Simulation summary

[r2SCAN] tetragonal In3PAs2 in I-4m2, No. 119: calculated band gap = 0.37 eV; vs lab value: In3PAs2 (alloy, F-43m): band gap 0.7 eV (0 K, transmission edge and photoluminescence)
[PBEsol] monoclinic In4Al2P5Sb in Pm, No. 6: mean atomic volume = 24.9 A^3/atom
[PBE] SnGe3 in P63mc, neutral Ge-on-Sn antisite, 32-atom cell, Sn-rich (remark: doubtful: it includes the strain energy of another functional's geometry): E_f = -0.38 eV
[PBEsol] Mo2SiGe3 in Pmc21, neutral Ge interstitial, 24-atom cell: density of states within about 0.4 eV of the Fermi energy = 0.334 states/eV per atom
[HSE06@PBE] cubic HfNF (110) surface in F-43m, No. 216, 9.1 Å thick layer: VBM depth below vacuum = 5.77 eV
[WC] bulk Janus 3R-MoSSe: harmonic average of the effective mass of holes over crystal directions = 0.768 m0
[r2SCAN] wurtzite MgO in P63mc, (11-20) surface, 6.6 Å film: VBM depth below vacuum = 5.87 eV; vs lab value: MgO (Fm-3m): ionisation energy 6.7 eV (MIES)
[PBE] orthorhombic Pb3ZrTi2O9 in Pmm2, No. 25, neutral oxygen monovacancy (V_O) (site 2 of 6), 30 atoms per supercell: mean outward relaxation of the nearest neighbours around the defect = 0.094 Å, largest host-atom relaxation distance = 0.296 Å
[LDA] monoclinic HfZrS4 in C2/m, No. 12, niobium-for-hafnium substitution (Nb_Hf), 1/6 substitution (remark: doubtful): net spin magnetisation per cell = 0.002 μ_B, largest local spin magnetic moment μ_spin = 0.001 μ_B
[PBE] trigonal magnesium silicon nitride (11-20) surface in P3m1, No. 156, 4.7 Å thick layer: electron affinity = 3.62 eV
[SevenNet-l3i5 (machine-learned potential)] monoclinic Cu2InAlO4 in P2/m, No. 10: polycrystalline shear modulus in the Voigt-Reuss-Hill approximation = 52.72 GPa, isotropic Young's modulus in the Voigt–Reuss–Hill (VRH) scheme = 141.6 GPa, Hill-averaged Poisson ratio = 0.343
[PBE] hexagonal LiO in P63/mmc, S substituting for O, 1 in 16: substitution energy = 1.74 eV
[HSEsol] rhombohedral GeSb2SeTe3 in R3m, No. 160 (remark: doubtful: the step to a band edge, which was taken from another method's bands, may not hold here): calculated direct gap Eg,dir = 0.228 eV
[PBE] orthorhombic TaW in Cmmm, No. 65: formation energy per atom = -0.06 eV per atom
[HSE06] HfZr2TiO8 in I-4: calculated band gap = 5.04 eV
[vdW-DF-cx] WMo3Se6Te2 in P3m1, neutral Te-on-Se antisite (site 3 of 6), 36-atom cell, from the pure elements (remark: doubtful: it includes the strain energy of another functional's geometry): E_f = 0.73 eV
[revPBE] monoclinic Cd2ZnS3 in C2, No. 5: calculated band gap = 1.46 eV
[optB88-vdW] monoclinic hexaindium heptasulfide in P21/m, No. 11 (remark: doubtful: it includes the strain energy of another functional's geometry): formation energy per atom = -0.71 eV per atom
[PET-OMat-S (machine-learned potential)] tetragonal lutetium nickel borocarbide in I4/mmm, No. 139: mean atomic volume = 10.5 A^3/atom
[PBE] orthorhombic Ga2AlSb3 (100) surface in Imm2, No. 44, 6.6 Å thick layer: VBM depth below vacuum = 4.69 eV
[PBE] trigonal Ti2InN3 (10-10) surface in P-3m1, No. 164, 10.6 Å thick layer: density of states within about 0.2 eV of the Fermi energy = 0.306 states/eV per atom
[PBEsol] orthorhombic V2SnMoO8 in Immm, No. 71: mean atomic volume = 10.8 A^3/atom
[PBEsol] 2H-copper aluminum dioxide (11-20) surface, 7.1 Å thick layer: electron affinity = 3.11 eV
[LDA] orthorhombic SnGe (100) surface in Pmna, No. 53, H-passivated thin film, t = 6.4 Å: VBM depth below vacuum = 4.73 eV